Within PBEsol, Ba₆CdBiSb (barium cadmium bismuth antimonide) [P6̄] is found to have a V/N of 41.9 Å3/atom.
the Ni-Ag-Pt compound Ni₂AgPt₄ [Imm2] was studied in PBEsol, where its V/N equals 14.1 Å3/atom.
the Nb-W-Co compound Nb₅WCo₄ [P4/mmm] (uniaxially strained by +0.75% along [001]) was studied in HISS, where its V/N equals 14.5 Å3/atom.
Cd₂Hg₃S₂Te₃ [Imm2] was studied in PBEsol, where its V/N equals 24.4 Å3/atom.
C₁₃H₁₀N₄O₅ [C2] was studied in r2SCAN+D3(BJ), where its V/N equals 9.5 Å3/atom. As measured, C13H10N4O5 (C2) has a volume of 9.89 Å³/atom (120 K, diffraction).
Within PBEsol, CuTl5 [P4/mmm] is found to have a V/N of 25.0 Å3/atom.
Within PBEsol, the Zr-Sn-Fe-Co compound Zr₂Sn₂FeCo [P42₁2] is found to have a V/N of 17.3 Å3/atom.
In₅Ga₃Se₈ (indium gallium selenide) [P3m1] (uniaxially strained by +1% along [112̄0]) was studied in rev-vdW-DF2, where its V/N equals 28.2 Å3/atom.
MgNi2Te3 [P6322] (+1.6% biaxial strain in the (0001) plane) was studied in HSE06, where its V/N equals 20.8 Å3/atom.
Within r2SCAN, Zn2TiO4 [P4322] is found to have a V/N of 10.8 Å3/atom. In experiments on it, the volume is 10.81 Å³/atom (diffraction).
AuScSe₂ (gold scandium selenide) [P3m1] was studied in PBEsol+U, where its V/N equals 22.8 Å3/atom.
Co₂₁B₆Sn₂ [Fm3̄m] was studied in PBEsol, where its V/N equals 9.8 Å3/atom.
Within r2SCAN, Hf₄InC₂Sb [P6̄m2] is found to have a V/N of 17.4 Å3/atom.
Ba₄Te₃S [Pm3̄m] was studied in PBEsol, where its V/N equals 39.7 Å3/atom.
La₂Sb₂O₄I₃Br [I4mm] was studied in MACE-MPA-0+D3(BJ) (machine-learned potential), where its V/N equals 24.0 Å3/atom.
Within PBEsol, RbTaCl₆ (rubidium tantalum chloride) [R3̄m] (remark: doubtful: two programs disagree under PBEsol) is found to have a V/N of 29.4 Å3/atom.